Calculated properties

PBEsol run on Ti2CoPtSi2 [#160], lattice parameters set to Ti2CoNiSi2 values finished: elastic constant C33 = 313.0 GPa, elastic constant C44 = 46.02 GPa, Poisson's ratio (Hill average) = 0.403, longitudinal speed of sound in a polycrystal = 6.111 km/s, transverse speed of sound in a polycrystal = 2.459 km/s, elastic Debye temperature = 341.6 K
r2SCAN+rVV10 run on CaH2S2 [#164] finished: elastic constant C33 = 26.33 GPa, elastic constant C44 = 11.44 GPa, Poisson's ratio (Hill average) = 0.278
r²SCAN run on LaIr2In2 [I4/mmm] finished: elastic constant C33 = 167.8 GPa, Poisson's ratio (Hill average) = 0.419, longitudinal speed of sound in a polycrystal = 3.482 km/s, transverse speed of sound in a polycrystal = 1.298 km/s, elastic Debye temperature = 156.1 K
PBEsol run on NbTiN [#129], lattice parameters set to NbCrN values (remark: doubtful) finished: elastic constant C33 = 287.1 GPa
r²SCAN run on LiZn2AlSe4 [#82] finished: elastic constant C33 = 76.12 GPa, elastic constant C44 = 33.35 GPa, Poisson's ratio (Hill average) = 0.297, longitudinal speed of sound in a polycrystal = 4.465 km/s, transverse speed of sound in a polycrystal = 2.401 km/s, elastic Debye temperature = 281.7 K
PBEsol run on BaSnO3 [#166] finished: elastic constant C33 = 223.6 GPa, elastic constant C44 = 15.55 GPa, Poisson's ratio (Hill average) = 0.347, longitudinal speed of sound in a polycrystal = 4.703 km/s, transverse speed of sound in a polycrystal = 2.276 km/s, elastic Debye temperature = 307.1 K [measured: BaSnO3 (Pm-3m): Poisson's ratio = 0.221 (polycrystal, 95% dense, ultrasonic pulse-echo), Debye temperature = 522 K (ceramic, from elastic constants, 95% dense, ultrasonic pulse-echo); BaSnO3 (cubic, Pm-3m): longitudinal speed of sound = 6373 m/s, or 6.373 km/s (ceramic, about 95% dense, ultrasonic pulse-echo), transverse speed of sound = 3333 m/s (single crystal, 298 K)]
PBEsol run on ordered Ga0.6Al0.4As0.4Sb0.6 [#119] finished: elastic constant C33 = 88.24 GPa, elastic constant C44 = 41.74 GPa, Poisson's ratio (Hill average) = 0.260, Vickers hardness (empirical estimate) = 5.039 GPa, longitudinal speed of sound in a polycrystal = 4.578 km/s, transverse speed of sound in a polycrystal = 2.609 km/s
PBEsol run on CoNiAg2 [#187] finished: elastic constant C33 = 255.6 GPa, elastic constant C44 = 42.71 GPa, Poisson's ratio (Hill average) = 0.339, longitudinal speed of sound in a polycrystal = 4.827 km/s, transverse speed of sound in a polycrystal = 2.380 km/s, elastic Debye temperature = 332.4 K
HSE06 run on In2MoO6 [I-42m] finished: elastic constant C33 = 249.5 GPa, elastic constant C44 = 43.11 GPa, Poisson's ratio (Hill average) = 0.352, longitudinal speed of sound in a polycrystal = 6.016 km/s, transverse speed of sound in a polycrystal = 2.871 km/s, elastic Debye temperature = 410.4 K
LDA run on Y4SeS2 [#166] finished: elastic constant C33 = 136.9 GPa, elastic constant C44 = 45.66 GPa, Poisson's ratio (Hill average) = 0.291
r²SCAN run on ZrAgAl [#189], lattice parameters set to ZrPtAl values (remark: doubtful: it relaxed to a cell whose proportions differ from the given one's by over 8%) finished: elastic constant C33 = 188.1 GPa, elastic constant C44 = 97.33 GPa, Poisson's ratio (Hill average) = 0.332, longitudinal speed of sound in a polycrystal = 5.720 km/s, transverse speed of sound in a polycrystal = 2.870 km/s, elastic Debye temperature = 367.5 K
r²SCAN run on TaZr4W5 [#123] finished: elastic constant C33 = 227.0 GPa, elastic constant C44 = 46.09 GPa, Poisson's ratio (Hill average) = 0.391, longitudinal speed of sound in a polycrystal = 4.213 km/s, transverse speed of sound in a polycrystal = 1.781 km/s, elastic Debye temperature = 227.3 K
r²SCAN run on Ba2FeZnN [#123] (remark: not the ground state; doubtful) finished: elastic constant C33 = 237.4 GPa, elastic constant C44 = 21.25 GPa, Poisson's ratio (Hill average) = 0.279, longitudinal speed of sound in a polycrystal = 4.132 km/s, transverse speed of sound in a polycrystal = 2.289 km/s, elastic Debye temperature = 264.1 K
LDA run on ordered Cs1.5Rb0.5S [#115] finished: elastic constant C33 = 33.62 GPa, elastic constant C44 = 3.50 GPa, Poisson's ratio (Hill average) = 0.379, longitudinal speed of sound in a polycrystal = 2.711 km/s, transverse speed of sound in a polycrystal = 1.197 km/s, elastic Debye temperature = 118.1 K
PBEsol run on AlB2NSb2 [#156] finished: elastic constant C33 = 255.1 GPa, elastic constant C44 = 49.55 GPa, Poisson's ratio (Hill average) = 0.240, longitudinal speed of sound in a polycrystal = 6.095 km/s, transverse speed of sound in a polycrystal = 3.564 km/s, elastic Debye temperature = 470.1 K
r2SCAN+rVV10 run on HfTaS2Se2 [#164] finished: elastic constant C33 = 42.07 GPa, elastic constant C44 = 12.63 GPa, Poisson's ratio (Hill average) = 0.215
HSE06 run on CsCoS2 [#160] finished: elastic constant C33 = 131.8 GPa, elastic constant C44 = 32.07 GPa, Poisson's ratio (Hill average) = 0.234, longitudinal speed of sound in a polycrystal = 4.947 km/s, transverse speed of sound in a polycrystal = 2.916 km/s, elastic Debye temperature = 350.6 K
PBEsol run on BaAgAlF6 [P312] finished: elastic constant C33 = 57.51 GPa, elastic constant C44 = 25.85 GPa, median energy of the optical transitions = 12.90 eV, Poisson's ratio (Hill average) = 0.381, longitudinal speed of sound in a polycrystal = 4.178 km/s, transverse speed of sound in a polycrystal = 1.831 km/s
PBEsol run on Ta6FeSb2 [P-62m] finished: elastic constant C33 = 269.4 GPa, elastic constant C44 = 74.34 GPa, Poisson's ratio (Hill average) = 0.335, longitudinal speed of sound in a polycrystal = 4.506 km/s, transverse speed of sound in a polycrystal = 2.243 km/s, elastic Debye temperature = 288.0 K
HSE06 run on Pt3Zn4 [#166] finished: elastic constant C33 = 194.2 GPa, elastic constant C44 = 20.13 GPa, Poisson's ratio (Hill average) = 0.388, longitudinal speed of sound in a polycrystal = 3.826 km/s, transverse speed of sound in a polycrystal = 1.635 km/s, elastic Debye temperature = 220.3 K
PBEsol run on RbZnInCl6 [#149], lattice parameters set to CsZnInCl6 values finished: elastic constant C33 = 15.02 GPa, elastic constant C44 = 3.74 GPa, Poisson's ratio (Hill average) = 0.300, longitudinal speed of sound in a polycrystal = 2.746 km/s, transverse speed of sound in a polycrystal = 1.469 km/s, elastic Debye temperature = 155.7 K
r²SCAN run on V2NbCu3 [P4/mmm], on the lattice of V2NbIr3 finished: elastic constant C33 = 170.8 GPa, elastic constant C44 = 85.75 GPa, Poisson's ratio (Hill average) = 0.335, longitudinal speed of sound in a polycrystal = 4.967 km/s, transverse speed of sound in a polycrystal = 2.472 km/s, elastic Debye temperature = 339.8 K
PBEsol run on Mg4ZrAg5 [#123] finished: elastic constant C33 = 95.67 GPa, elastic constant C44 = 64.65 GPa, Poisson's ratio (Hill average) = 0.310, longitudinal speed of sound in a polycrystal = 4.331 km/s, transverse speed of sound in a polycrystal = 2.273 km/s, elastic Debye temperature = 289.1 K
PBEsol run on CaNb2In4 [I4/mmm] finished: elastic constant C33 = 161.3 GPa, elastic constant C44 = 57.42 GPa, Poisson's ratio (Hill average) = 0.267, longitudinal speed of sound in a polycrystal = 4.669 km/s, transverse speed of sound in a polycrystal = 2.633 km/s, elastic Debye temperature = 312.8 K
r²SCAN run on MgPd3 [#194] finished: elastic constant C33 = 223.6 GPa, elastic constant C44 = 31.23 GPa, Poisson's ratio (Hill average) = 0.403, longitudinal speed of sound in a polycrystal = 4.388 km/s, transverse speed of sound in a polycrystal = 1.768 km/s, elastic Debye temperature = 240.3 K
PBEsol run on ordered Ni3Sn0.25Si0.75 [#123] finished: elastic constant C33 = 326.1 GPa, elastic constant C44 = 131.7 GPa, Poisson's ratio (Hill average) = 0.296, longitudinal speed of sound in a polycrystal = 6.512 km/s, transverse speed of sound in a polycrystal = 3.505 km/s, elastic Debye temperature = 525.6 K
PBEsol run on BaCaBi [#129] finished: elastic constant C33 = 49.60 GPa, elastic constant C44 = 3.70 GPa, Poisson's ratio (Hill average) = 0.343, longitudinal speed of sound in a polycrystal = 2.628 km/s, transverse speed of sound in a polycrystal = 1.285 km/s, elastic Debye temperature = 128.2 K
HSE06 run on Ti2Si [#140] finished: elastic constant C33 = 336.4 GPa, elastic constant C44 = 121.3 GPa, Poisson's ratio (Hill average) = 0.216, longitudinal speed of sound in a polycrystal = 8.235 km/s, transverse speed of sound in a polycrystal = 4.956 km/s, elastic Debye temperature = 657.9 K
r2SCAN+D3(BJ) run on CO2 [#136] finished: elastic constant C33 = 18.15 GPa, elastic constant C44 = 9.87 GPa, Poisson's ratio (Hill average) = 0.287 [measured: CO2 (Pa-3): Poisson's ratio = 0.26 (80 K)]
HSE06 run on Sc4RuIr [#97], 4 GPa finished: elastic constant C33 = 241.0 GPa, elastic constant C44 = 14.31 GPa, Poisson's ratio (Hill average) = 0.376, longitudinal speed of sound in a polycrystal = 4.962 km/s, transverse speed of sound in a polycrystal = 2.215 km/s, elastic Debye temperature = 277.3 K
r²SCAN run on NbMnIn [#194] finished: elastic constant C33 = 215.7 GPa, elastic constant C44 = 48.51 GPa, largest spin moment on one atom = 3.766 μB, orbital moment of the most magnetic element = 0.021 μB, Poisson's ratio (Hill average) = 0.281, longitudinal speed of sound in a polycrystal = 4.796 km/s
PBEsol run on Ti2Te [#194] finished: elastic constant C33 = 226.1 GPa, elastic constant C44 = 78.03 GPa, Poisson's ratio (Hill average) = 0.252, longitudinal speed of sound in a polycrystal = 5.409 km/s, transverse speed of sound in a polycrystal = 3.115 km/s, elastic Debye temperature = 383.1 K